Computed values

GGA-PBEsol run on (100)-oriented Mo1 Te8 Zr1 surface [P422], film 19.4 angstroms in thickness finished: theoretical band gap = 0.00 eV
HSE06@PBE run on (001)-oriented α-cristobalite SiO2 surface [P41212], film 5.3 angstroms in thickness finished: theoretical band gap = 5.25 eV; vs observed: bulk SiO2 (amorphous, fused silica): band gap 8.9 eV
GGA-PBEsol run on (010)-oriented Co1 Cu1 Si2 surface [Pmn21], film 5.2 angstroms in thickness finished: theoretical band gap = 0.00 eV
GGA-PBEsol run on tetragonal ZrO2 finished: theoretical band gap = 3.98 eV; vs observed: band gap 5.8 eV (tetragonal)
GGA-PBEsol run on α-SnO [P4/nmm], atomically thin sheet, thickness of 2 layers finished: theoretical band gap = 0.99 eV; vs observed: SnO (P4/nmm): optical gap 4.2 eV (nanostructure, 1 layer, electron energy-loss onset)
GGA-PBEsol run on ordered ZnS0.8Se0.2 [Imm2] finished: theoretical band gap = 1.76 eV
HSE06+D3(BJ) run on Ca1 H4 Mg1 [P21/m] finished: theoretical band gap = 3.32 eV
GGA-PBEsol run on (110)-oriented chalcopyrite AgInSe2 surface, film 4.3 angstroms in thickness finished: theoretical band gap = 1.81 eV; vs observed: bulk AgInSe2 (chalcopyrite, I-42d): band gap 1.24 eV (direct)
DFT-LDA run on clausthalite (PbSe), (110) slab, film 19.2 angstroms in thickness finished: theoretical band gap = 0.00 eV; vs observed: bulk PbSe (Fm-3m): band gap 0.27 eV (powder, diffuse reflectance)
r²SCAN run on (110)-oriented Au4 Ti1 surface [I4/m], film 13.7 angstroms in thickness finished: theoretical band gap = 0.00 eV
HSE03 run on Sb2Te3 [R-3m], sheet, 3 layers finished: theoretical band gap = 0.38 eV; vs observed: bulk Sb2Te3 (R-3m): band gap 0.28 eV
PBE0@PBE run on (11-20)-oriented Bi1 Se1 Te1 Tl1 surface [R3m], film 8.7 angstroms in thickness finished: theoretical band gap = 1.94 eV
HSE06@PBE run on Al1 As2 Ga2 P1 [P3m1] finished: theoretical band gap = 1.54 eV
HSE run on Sc2Ge2Se2S3 [P3m1] finished: theoretical band gap = 1.41 eV
GGA-PBE run on Cd1 Mn1 Te2 [Pmn21] (remark: not the ground state) finished: theoretical band gap = 0.39 eV; vs observed: Cd1 Mn1 Te2 (alloy, F-43m): band gap 2.2 eV (293 K, optical absorption edge)
GGA-PBE run on (101)-oriented In2 Zn1 surface [I4/mcm], film 4.4 angstroms in thickness finished: theoretical band gap = 0.00 eV
GGA-PBEsol run on O3 Y2 [R-3c] finished: theoretical band gap = 4.40 eV; vs observed: O3 Y2 (bixbyite, Ia-3): band gap 5.5 eV
GGA-PBE run on (110)-oriented Sn surface [Fm-3m], film 5.1 angstroms in thickness finished: theoretical band gap = 0.00 eV; vs observed: bulk Sn (Fd-3m): band gap 0 eV (at an unstated temperature)
PBE0@PBE run on Hf1 O8 Si1 Sn2 [Immm] finished: theoretical band gap = 4.38 eV
vdW-DF-C09 run on L12 Ni3Fe [Pm-3m], (111) surface, 8.1 Å film finished: theoretical band gap = 0.00 eV
WC run on MoNi, (001) film, about 11 Å thick ({001} on the underlying tetragonal axes), with Mn for the outermost Mo finished: theoretical band gap = 0.00 eV
AM05 run on (100)-oriented delta′-Ti2N surface [I41/amd], film 8.2 angstroms in thickness finished: theoretical band gap = 0.00 eV
rSCAN run on Al1 Br2 N2 Nb1 [Pm], atomically thin sheet, thickness of 2 layers finished: theoretical band gap = 1.25 eV
DFT-LDA run on (11-20)-oriented ordered AlP0.8As0.2 surface [R3m], film 5.9 angstroms in thickness finished: theoretical band gap = 0.31 eV
GGA-PBE run on (010)-oriented Pb6 S5 Se1 surface [C2/m], film 19.2 angstroms in thickness finished: theoretical band gap = 0.28 eV
PBE+D3(BJ) run on (010)-oriented Ge1 N4 Si1 Sn1 surface [P21/m], film 7.8 angstroms in thickness finished: theoretical band gap = 0.27 eV
HSE06@PBE run on M-carbon (C) finished: theoretical band gap = 4.67 eV; vs observed: C (phase not stated): band gap 5.5 eV (293 K, insulating carbon)
GGA-PBE run on (100)-oriented Ag2 Sn2 Sr1 surface [I4/mmm], film 6.9 angstroms in thickness finished: theoretical band gap = 0.00 eV
optB86b-vdW run on (100)-oriented Ge2 Mo1 Si2 W1 surface [C2/m], film 12.0 angstroms in thickness finished: theoretical band gap = 0.00 eV
PBEsol0 run on zinc-blende CdSe [F-43m] finished: theoretical band gap = 1.98 eV; vs observed: band gap 1.7 eV (zincblende, 300 K)
r²SCAN run on (100)-oriented Ge1 Li2 Pb1 S4 surface [I-42m], film 13.0 angstroms in thickness finished: theoretical band gap = 2.31 eV; vs observed: bulk Ge1 Li2 Pb1 S4 (I-42m): band gap 2.41 eV
GGA-PBE run on MoSi2-type Ti2Zn [I4/mmm], (110) surface, 8.5 Å film finished: theoretical band gap = 0.00 eV